{"compound": "Ag1 Cl6 Cr1 K1", "space_group": "C2", "method": "r2SCAN+U+rVV10", "energy above the hull (EAH) [meV per atom]": 59, "volumetric mass density [g/cm^3]": 2.86}
{"compound": "Al1 Rh2", "space_group": "Cmcm", "method": "r2SCAN", "Im ε_inter at ħω = 0.5 eV": 73, "Im ε_inter at ħω = 0.75 eV": 66, "Im ε_inter at ħω = 1 eV": 51, "Im ε_inter at ħω = 1.25 eV": 44, "Im ε_inter at ħω = 1.5 eV": 37, "Im ε_inter at ħω = 2 eV": 21}
{"compound": "BaLaGaO4", "space_group": "P21/m", "lab value": "BaLaGaO4 (P212121): volume = 15.42 Å³/atom (diffraction)", "method": "r2SCAN", "average volume per atom [A^3/atom]": 17.1}
{"compound": "Y2TeS2", "space_group": "Immm", "method": "r2SCAN+rVV10", "S quadrupolar coupling constant C_Q (absolute value) [MHz]": 0.421, "highest nuclear quadrupole resonance frequency of sulfur [MHz]": 0.221}
{"compound": "Ag1 Ba1 Gd1 Se1 Te2", "space_group": "Cmcm", "method": "r2SCAN+rVV10", "calculated band gap [eV]": 1.16}
{"compound": "Ca2 Cr2 O7", "space_group": "P-1", "method": "r2SCAN+U", "hole band mass in a direction inclined at 10° to [001] [mₑ]": 2.8, "hole effective mass along a direction 11° from [110] [mₑ]": 4.5, "hole effective mass along a direction 22° from [1−10] [mₑ]": 11}
{"compound": "Al3 Au2 Ga1", "space_group": "P-4m2", "method": "r2SCAN", "resistivity × MFP, worst axis [×10⁻¹⁶ Ω m²]": 12.0}
{"compound": "Cu3 Mg1 Pt4", "space_group": "Pmma", "method": "r2SCAN", "mean net atomic charge of Mg from Bader analysis [e]": 1.63, "mean net atomic charge of Pt from Bader analysis [e]": -0.67, "mean net atomic charge of Cu from Bader analysis [e]": 0.34}
{"compound": "InS (indium(II) sulfide)", "space_group": "C2/m", "method": "r2SCAN+rVV10", "in-plane m_e* [mₑ]": 0.29, "electron density-of-states effective mass [mₑ]": 0.55, "N_c at 300 K [cm⁻³]": 1e+19, "energy of the next conduction band above the lowest one [eV]": 1.86, "hole effective mass [mₑ]": 0.41, "in-plane effective mass of holes [mₑ]": 0.42}
{"compound": "Co2 Ir5 Ru2", "space_group": "P-1", "method": "r2SCAN", "Fermi-level DOS including spin-orbit effects [per eV per atom]": 1.06, "cohesive energy with SOC [eV atom⁻¹]": 5.90}
{"compound": "Mo2 Nb1 W1", "space_group": "Fm-3m", "method": "r2SCAN", "mean atoms-in-molecules (AIM) basin volume for Nb [Å^3]": 14.0, "mean atoms-in-molecules (AIM) basin volume for W [Å^3]": 17.9, "mean atoms-in-molecules (AIM) basin volume for Mo [Å^3]": 16.4}
{"compound": "Pd2 Ti1 Zr3", "space_group": "Cmmm", "method": "r2SCAN", "zirconium 4d density of states at the Fermi energy per eV per zirconium atom": 0.93, "titanium 3d density of states at the Fermi energy per eV per titanium atom": 0.62, "palladium 4d density of states at the Fermi energy per eV per palladium atom": 0.25}